Ba3RuO7 [P4/mbm]; r2SCAN; bulk modulus 84 GPa
BaZnOTe [P63mc]; r2SCAN; bulk modulus 47 GPa
CuAlSiSe4 [I-4]; r2SCAN+rVV10; bulk modulus 49 GPa
SrLa4Te5 [I4/mmm]; r2SCAN+rVV10; bulk modulus 55 GPa
Sr4Ti3O10 [I4/mmm]; r2SCAN+U+rVV10; bulk modulus 167 GPa
SrPd8Cu4 [I4/mmm]; r2SCAN; bulk modulus 142 GPa
ScWO4 [Cmmm]; r2SCAN+U; bulk modulus 218 GPa
Gd2Zr2O7 [Fd-3m]; r2SCAN; bulk modulus 177 GPa; vs experiment: bulk modulus = 156 GPa (powder)
AuSb [Fm-3m]; r2SCAN; bulk modulus 94 GPa
AgRuO4 [I41/a]; r2SCAN; bulk modulus 57 GPa
Sc10Tl4O3 [I4/mmm]; r2SCAN; bulk modulus 95 GPa
NaSr2Au4 [P-1]; r2SCAN; bulk modulus 43 GPa
Sc4Sb3Te [Pm-3m]; r2SCAN+rVV10; bulk modulus 73 GPa
Rh4Zn3As [Im-3m]; r2SCAN; bulk modulus 204 GPa
CsSn6Te8 [Immm]; r2SCAN+rVV10; bulk modulus 35 GPa
CaPtZn2 [Pnma]; r2SCAN; bulk modulus 86 GPa